Computed values

B2AsSb (space group R3m) / revPBE0 / calculated smallest direct gap: 2.617 eV
Ti2Pt2InSb (space group I-42d) / B1WC / calculated smallest direct gap: 1.577 eV
MgTiN2 (space group I41/amd) / HSE06 / calculated smallest direct gap: 0.756 eV
BaSeP2O8 (space group C2/m), -4.5% biaxial strain in the (001) plane / BLYP+D3 / calculated smallest direct gap: 2.855 eV
C2H6N4O2 (space group P21/c) / OFR2 / calculated smallest direct gap: 2.998 eV
Y3NbO7 (space group Cmcm) / r2SCAN+D3(BJ) / calculated smallest direct gap: 3.415 eV
CaTl2CdF6 (space group P4/mmm), at 3 GPa / r2SCAN / calculated smallest direct gap: 4.638 eV
CB4Cl6O (space group R3m), +1.5% shear strain between [11-20] and [0001] / LDA / calculated smallest direct gap: 3.875 eV
cotunnite-type PbBr2 (space group Pnma) / WC / calculated smallest direct gap: 3.086 eV [measured: band gap = 4.1 eV (8 K, two-photon excitation spectroscopy)]
BeMg3S4 (space group I-42m), on the lattice of BeCd3S4 / HSE03 / calculated smallest direct gap: 4.070 eV / hole mass (harmonic mean over directions): 0.648 m_e
CsMg2Be2As3 (space group Pmmm) / HSE06 / calculated smallest direct gap: 1.781 eV
S (sulfur) (space group C2/c), -0.75% biaxial strain in the (100) plane / HSE06+D3 / calculated smallest direct gap: 3.417 eV / hole mass (harmonic mean over directions): 2.240 m_e / energy relative to the unstrained cell: 0.115 meV/atom / mean in-plane stress, positive in tension: -0.057 GPa